DFT results

Measurements on unstrained SrTiO3 (cubic perovskite, Pm-3m) find a highest zone-centre phonon of 546 cm⁻¹ (earlier experimental reports). With PBE, we obtain for cubic SrTiO3 ([001] axis strained uniaxially by +1%) (remark: without LO-TO splitting) a highest-frequency Γ mode without LO–TO splitting of 511 cm⁻¹.

With PBEsol, we obtain for rhombohedral ordered Sn0.5Ge0.5S0.5Te0.5 [R3m, no. 160] (biaxially strained by -2.4% in the (0001) plane) (remark: without LO-TO splitting) a highest-frequency Γ mode without LO–TO splitting of 205 cm⁻¹.

Calculations on orthorhombic ScGe2NbO6 [Amm2, no. 38] with MACE-MPA-0 (machine-learned potential) (remark: without LO-TO splitting) yield a highest-frequency Γ mode without LO–TO splitting of 705 cm⁻¹.

Calculations on trigonal ordered In0.5Al0.25Ga0.25Sb [P3m1, no. 156] with PET-OMAD-S (machine-learned potential) (remark: without LO-TO splitting) yield a highest-frequency Γ mode without LO–TO splitting of 301 cm⁻¹.

With PBEsol, we obtain for cubic ScSn2 [Fd-3m, no. 227] (remark: without LO-TO splitting) a highest-frequency Γ mode without LO–TO splitting of 215 cm⁻¹.

Calculations on Si2GeSn [P-4m2] with PBEsol (remark: without LO-TO splitting) yield a highest-frequency Γ mode without LO–TO splitting of 373 cm⁻¹.

As measured, unstrained Te (trigonal, P3121) has a highest zone-centre phonon of 140 cm⁻¹ (300 K, Raman scattering). Calculations on trigonal Te (sheared by +0.75% between the [1-100] and [11-20] axes) with LDA (remark: without LO-TO splitting) yield a highest-frequency Γ mode without LO–TO splitting of 125 cm⁻¹.

With PBEsol, we obtain for rhombohedral ordered Sn0.3Si0.7 [R3m, no. 160] (remark: without LO-TO splitting) a highest-frequency Γ mode without LO–TO splitting of 470 cm⁻¹.